Within LDA, orthorhombic KMgRbSnTe4 (#23) is found to have an average volume per atom of 32.5 Å³ per atom. Within PET-OMAD-S (machine-learned potential), trigonal Al6As5N (#157) is found to have an average volume per atom of 20.1 Å³ per atom. cubic In2OTi6 (#225) was studied in SevenNet-l3i5 (machine-learned potential), where its average volume per atom equals 16.1 Å³ per atom. monoclinic Ag4Ge2La3Sn2 (#12) was studied in MACE-MPA-0 (machine-learned potential), where its average volume per atom equals 24.0 Å³ per atom. Within MACE-MPA-0 (machine-learned potential), monoclinic C10Hf3Ta4TiV2 (#6) is found to have an average volume per atom of 11.0 Å³ per atom. rhombohedral InSe2Y (#160) was studied in PET-OMat-S (machine-learned potential), where its average volume per atom equals 29.1 Å³ per atom. Within r2SCAN, tetragonal BiCoLa3 (#140) is found to have an average volume per atom of 30.3 Å³ per atom. baddeleyite-type titanium dioxide (#14) was studied in PBEsol, where its average volume per atom equals 9.6 Å³ per atom. In experiments on it, the volume is 8.68 Å³/atom (diffraction). tetragonal silver gallium sulfide was studied in PBEsol, where its average volume per atom equals 20.9 Å³ per atom. In the lab, it shows a volume of 21.15 Å³/atom (diffraction). trigonal As2Li3Y (#164) was studied in PBEsol, where its average volume per atom equals 17.0 Å³ per atom. Within PBEsol, hexagonal AsHfPd (#189) is found to have an average volume per atom of 16.6 Å³ per atom. orthorhombic C3FeLa3 (#63) was studied in PET-OMat-S (machine-learned potential), where its average volume per atom equals 18.5 Å³ per atom.